Computed values

| Formula | Symmetry | Method | Formation energy [eV/atom] | measured |
|---|---|---|---|---|
| Cu3Te2O6F2 | C2/m, no. 12 | r2SCAN+rVV10 | -1.13 | - |
| Pt3Sc | P63/mmc, no. 194 | r2SCAN meta-GGA | -1.08 | Pt3Sc (Pm-3m): formation enthalpy -380 kJ/mol, or -0.98 eV/atom |
| Li2CdSn | Fm-3m | r2SCAN meta-GGA | -0.32 | - |
| C17H12N6O3S2 | C2/c, no. 15 | r2SCAN+rVV10 | -0.03 | - |
| Pb2As2S5 | P21 | r2SCAN meta-GGA | -0.40 | - |
| V2HfNa3Se6 | C2/m, no. 12 | r2SCAN meta-GGA | -1.34 | - |
| CaLi2SiSe4 | I-42m, no. 121 | r2SCAN meta-GGA | -1.33 | - |
| Al4Au2Ba3 | C2/m, no. 12 | r2SCAN meta-GGA | -0.49 | - |